crystal	space group	case	theory	remark	result	expt.
Ni2Ti3Zr2	C2/m	(110) surface plane, film thickness 14.3 Å	DFT (LDA)	-	electronic density of states near the Fermi level (within about 0.2 eV) 1.312 states/eV per atom	-
W2Ta	C2/m	(001) surface plane, film thickness 12.1 Å	DFT-r2SCAN	-	electronic density of states near the Fermi level (within about 0.2 eV) 0.642 states/eV per atom	-
FeMnCaGe2	I-4m2	(100) surface plane, film thickness 7.7 Å	DFT-r2SCAN	-	electronic density of states near the Fermi level (within about 0.2 eV) 0.509 states/eV per atom; degree of spin polarisation around E_F 7.66 %; maximum local spin moment 3.460 μ_B	-
Ga2Pd2LaBa	P-3m1	-	BEEF-vdW	-	electronic density of states near the Fermi level (within about 0.2 eV) 0.740 states/eV per atom	-
In3AgAu2Ca3	P-62m	(10-10) surface plane, film thickness 20.5 Å	DFT-HSE06	doubtful	electronic density of states near the Fermi level (within about 0.2 eV) 0.371 states/eV per atom	-
Zr6VGa2	-	(10-10) film, about 13 Å thick (on the ordered crystal's own axes), with Sn for the outermost Ga	DFT-HSE06	-	electronic density of states near the Fermi level (within about 0.2 eV) 0.776 states/eV per atom	-
In2AgSr	R-3m	-	DFT (LDA)	-	electronic density of states near the Fermi level (within about 0.2 eV) 0.487 states/eV per atom; mean Fermi velocity ⟨v_F⟩ 5.800 10⁵ m/s	-
TaCu5	P4/mmm	(110) surface, 5.7 Å film	DFT-r2SCAN	doubtful	electronic density of states near the Fermi level (within about 0.2 eV) 0.483 states/eV per atom	-
Ni8SnAs2	P-1	(001) surface, 12.0 Å film	DFT-r2SCAN	-	electronic density of states near the Fermi level (within about 0.2 eV) 0.745 states/eV per atom	-
Ir4In2EuGe4	I-42m	(100) surface plane, film thickness 10.4 Å	DFT-HSE06	-	electronic density of states near the Fermi level (within about 0.2 eV) 0.352 states/eV per atom; degree of spin polarisation around E_F 18.62 %; maximum local spin moment 6.999 μ_B	-
InNiSb	F-43m	-	DFT-HSE06	-	electronic density of states near the Fermi level (within about 0.2 eV) 0.280 states/eV per atom; mean Fermi velocity ⟨v_F⟩ 8.915 10⁵ m/s	-
barium cobaltate (BaCoO3)	Cmcm	-	DFT-PBEsol	-	electronic density of states near the Fermi level (within about 0.2 eV) 0.710 states/eV per atom; degree of spin polarisation around E_F -74.86 %; maximum local spin moment 0.678 μ_B	BaCoO3 (P63/mmc): ordered moment 0.53 μB (for Co, by neutron diffraction, on a powder)
molybdenum hemicarbide (Mo2C)	Pnnm	(010) surface plane, film thickness 10.4 Å	DFT-PBEsol	-	electronic density of states near the Fermi level (within about 0.2 eV) 0.636 states/eV per atom	-
GeSbTe3	R3m	two-dimensional structure, 3 monolayers	DFT-r2SCAN	-	electronic density of states near the Fermi level (within about 0.2 eV) 0.452 states/eV per atom	-
Ag2CuSnSe4	I-4	(100) surface, 8.8 Å film	GAM	-	electronic density of states near the Fermi level (within about 0.2 eV) 0.562 states/eV per atom	-
NiTaSi	R-3m	(10-11) surface plane, film thickness 9.9 Å	DFT-HSE06	-	electronic density of states near the Fermi level (within about 0.2 eV) 0.475 states/eV per atom	-
Sn2Mg	C2/m	(100) surface plane, film thickness 9.5 Å	MS0	-	electronic density of states near the Fermi level (within about 0.2 eV) 0.461 states/eV per atom	-
Mn2LaSiN	Cmcm	(100) surface plane, film thickness 7.6 Å	DFT-r2SCAN	not the ground state	electronic density of states near the Fermi level (within about 0.2 eV) 0.504 states/eV per atom; degree of spin polarisation around E_F -20.00 %; maximum local spin moment 3.069 μ_B	-
La2Cu2O5	Pbam	(100) surface, 8.1 Å film	r²SCAN+SOC	-	electronic density of states near the Fermi level (within about 0.2 eV) 0.406 states/eV per atom	-
ZnPdLa3	C2/m	(110) surface plane, film thickness 10.4 Å	DFT-PBEsol	-	electronic density of states near the Fermi level (within about 0.2 eV) 1.023 states/eV per atom	-
AlGaPt2Sr	I-4m2	(100) surface plane, film thickness 6.3 Å	DFT-r2SCAN	-	electronic density of states near the Fermi level (within about 0.2 eV) 0.431 states/eV per atom	-
Ta5Pd	P4/mmm	(110) surface, 9.3 Å film	DFT-PBEsol	-	electronic density of states near the Fermi level (within about 0.2 eV) 1.072 states/eV per atom	-
CoMnS2	P-4m2	two-dimensional structure, 3 monolayers	r²SCAN+rVV10	-	electronic density of states near the Fermi level (within about 0.2 eV) 0.580 states/eV per atom	-
plutonium(III) oxyfluoride (PuOF)	P4/nmm	-	DFT-r2SCAN	doubtful	electronic density of states near the Fermi level (within about 0.2 eV) 1.431 states/eV per atom; degree of spin polarisation around E_F 100 %	-
Ir2Ba	P4332	(001) surface plane, film thickness 10.0 Å	DFT-PBEsol	-	electronic density of states near the Fermi level (within about 0.2 eV) 0.688 states/eV per atom	-
AlZnNi4	C2/m	(100) surface plane, film thickness 11.5 Å	DFT-PBEsol	-	electronic density of states near the Fermi level (within about 0.2 eV) 0.946 states/eV per atom	-
MoTa3	Pmma	(100) surface plane, film thickness 9.2 Å	vdW-DF-cx	-	electronic density of states near the Fermi level (within about 0.2 eV) 1.060 states/eV per atom	-
Sn6Co4Ca	-	(001)-oriented film, ≈9-Å-thick layer, indices in the ordered crystal's lattice basis	DFT-PBEsol	-	electronic density of states near the Fermi level (within about 0.2 eV) 0.466 states/eV per atom	-
CuIrMg3	Cmcm	(110) surface plane, film thickness 8.6 Å	DFT-HSE06	doubtful	electronic density of states near the Fermi level (within about 0.2 eV) 0.309 states/eV per atom	-
La3NiIn3Ge2	P-62m	(10-10) surface, 12.9 Å film	DFT-r2SCAN	-	electronic density of states near the Fermi level (within about 0.2 eV) 0.505 states/eV per atom	-
cobalt monoaluminide (CoAl)	P213	(001) surface plane, film thickness 6.8 Å	DFT-r2SCAN	-	electronic density of states near the Fermi level (within about 0.2 eV) 0.651 states/eV per atom; degree of spin polarisation around E_F -35.89 %; maximum local spin moment 1.390 μ_B	-
In3RuY3Ge2	P-62m	(10-10) surface plane, film thickness 6.3 Å	DFT-PBEsol	-	electronic density of states near the Fermi level (within about 0.2 eV) 0.614 states/eV per atom	-